We ran optPBE-vdW on CrRbSe2 [R-3m] (ferromagnetic alignment) and found that its V/N is 25.3 Å³ per atom.
We ran DFT-r2SCAN on Zn4FeMn [Immm] and found that its V/N is 13.6 Å³ per atom.
When diiron silicide [P-3m1] (nonmagnetic calculation) is calculated with DFT (LDA), the V/N is 10.0 Å³ per atom.
When Sr2Pd4As3Sb [P-4m2] is calculated with DFT-PBEsol, the V/N is 20.3 Å³ per atom.
When Au7Pt3 [Amm2] is calculated with EAM (force field), the V/N is 16.4 Å³ per atom.
We ran PET-OMAD-S+D3(BJ) (machine-learned potential) on SnPtSSe3 [Cm] (remark: doubtful: it relaxed to a cell whose proportions differ from the given one's by over 8%) and found that its V/N is 21.0 Å³ per atom.
We ran optB88-vdW on wurtzite zinc selenide [P63mc] (uniaxially strained by -1.5% along [1-100]) and found that its V/N is 23.3 Å³ per atom. Measurements on unstrained ZnSe (P63mc) find a volume of 22.39 Å³/atom (diffraction).
When ZnV7 [I4/mmm] is calculated with DFT-HSE06, the V/N is 13.2 Å³ per atom.